DFT results

1. Y2Ge2O7 (C2/m, #12), (001)-plane biaxial strain: +2%: r²SCAN atomic volume 14.3 Å³ per atom [measured: unstrained Y2Ge2O7 (P41212): volume 13.02 Å³/atom (diffraction)]
2. ReB (Pnma, #62): HSE06 atomic volume 10.1 Å³ per atom
3. ordered AgIn0.5Ga0.5Se2 (I-4, #82): PBEsol incompressibility 57 GPa
4. Sn4Ge7Si (P3m1, #156), (0001)-plane biaxial strain: -2%: PBEsol (remark: without LO-TO splitting) highest Γ-point phonon frequency 358 cm⁻¹
5. Li2NaH3I2ClBr3 (P1, #1): r²SCAN formation energy from the elements -1.01 eV per atom
6. In2Mg2Sr (I4/mmm, #139): PBEsol (remark: without LO-TO splitting) highest Γ-point phonon frequency 294 cm⁻¹
7. InSnSb (P63mc): HSE06 elastic tensor component C44 30.73 GPa, isotropic Poisson ratio (VRH) 0.255, longitudinal wave velocity of the polycrystalline aggregate 3.166 km/s, polycrystalline shear wave velocity 1.815 km/s, elastic Debye temperature θ_D 193.6 K
8. BiAlO3 (C2/m, #12), (001)-plane biaxial strain: -1%: HSE06 (remark: without LO-TO splitting) highest Γ-point phonon frequency 664 cm⁻¹